DFT results

LDA gives a neutral Al vacancy (next to 2 Al) in Y3CuAl3 (space group P-1) (28-atom cell, from the pure elements) (remark: doubtful: it includes the strain energy of another functional's geometry) a defect formation energy of 2.16 eV.
vdW-DF-cx gives the (110) tetragonal ZrTi$_2$V$_2$N$_5$ surface (space group I4/mmm, no. 139) (8.5 Å film) a work function of 2.88 eV.
r2SCAN gives cubic Sc$_4$MgCdS$_8$ (space group F$\bar{4}$3m, no. 216) a volume of 22.0 Å³/atom.
vdW-DF2 predicts that a neutral H interstitial defect in rhombohedral Na$_2$SrPbCl$_6$ (space group R3, no. 146) (40-atom cell, from the pure elements) (remark: doubtful: it includes the strain energy of another functional's geometry) has a defect formation energy of 3.09 eV.
r2SCAN+SOC gives Ca substituting for Mg (site 1 of 2) in SrMg2Rh (space group R3m) (1 in 16) a substitution energy of 0.28 eV.
PBEsol gives corundum-type indium oxide a volume of 12.8 Å³/atom. Experimentally, In2O3 (R-3c) has a volume of 12.61 Å³/atom (diffraction).
r2SCAN predicts that a neutral H interstitial defect in orthorhombic Al$_2$NP (space group Pmn2$_1$, no. 31) (32-atom cell) (remark: doubtful: the moment doesn't fit the electron count, so bands are partly filled on this k-mesh) has a net spin moment of the cell of 0.556 μB and a largest spin moment on one atom of 0.076 μB.
PBEsol predicts that triclinic Fe$_2$Co$_3$Pt$_3$Ni$_4$ (space group P$\bar{1}$, no. 2) has a volume of 11.9 Å³/atom.
LDA gives trigonal YPdAs (space group P31m, no. 157) a computed gap between filled and empty levels of 0.000 eV.
TM gives a neutral vacant Au site (12-fold site) in tetragonal Au$_7$AgGa$_2$Sb$_2$ (space group I4/mmm, no. 139) (24-atom cell, from the pure elements) (remark: doubtful: it includes the strain energy of another functional's geometry) a defect formation energy of 1.06 eV.
LDA predicts that a neutral Nb self-interstitial in orthorhombic NaBaNb$_2$O$_6$ (space group Cmmm, no. 65) (30-atom cell) has a density of states within about 0.4 eV of the Fermi level of 0.272 states/eV per atom.
r2SCAN predicts that a neutral vacant Ir site (next to 1 Co and 11 Ir) in tetragonal Ir$_8$Co (space group I4/mmm, no. 139) (27-atom cell) has a density of states within about 0.4 eV of the Fermi level of 1.027 states/eV per atom, a spin polarisation near the Fermi level of 0.93 %, a net spin moment of the cell of 4.52 μB and a largest spin moment on one atom of 1.907 μB.